Simulation summary

NaSc7Zr2N10 [R3m] by DFT-LDA -> E_f -2.07 eV/atom
Ra2Ba2AcIn2SnO10 [P4/mmm], no spin by r2SCAN meta-GGA -> E_f -2.52 eV/atom
GaInO6Te [P321] by r2SCAN meta-GGA -> E_f -1.63 eV/atom
MgIn2O4 (magnesium indate) [Imma] by r2SCAN meta-GGA -> E_f -2.14 eV/atom
B4Os3 [P63/mmc] by r2SCAN meta-GGA -> E_f -0.28 eV/atom
CoSbTe2 [Immm] by r2SCAN+rVV10 -> E_f -0.03 eV/atom
LiSr4AsTe2Se [P63/mmc] by r2SCAN+rVV10 -> E_f -1.83 eV/atom
inverse spinel dizinc stannate [P4122] by r2SCAN meta-GGA -> E_f -1.73 eV/atom
BaCuLaSe3 [Pnma] by r2SCAN meta-GGA -> E_f -1.87 eV/atom
SiTeSe [C2/m] by r2SCAN+rVV10 -> E_f -0.26 eV/atom
Ni2GaGe2 [P3m1] by r2SCAN meta-GGA -> E_f -0.14 eV/atom
DyFeO3 (dysprosium ferrite) [Pnma] by r2SCAN+U -> E_f -2.90 eV/atom; vs measured: formation enthalpy -1370 kJ/mol (298.15 K, solid-state electrochemical cells and DSC)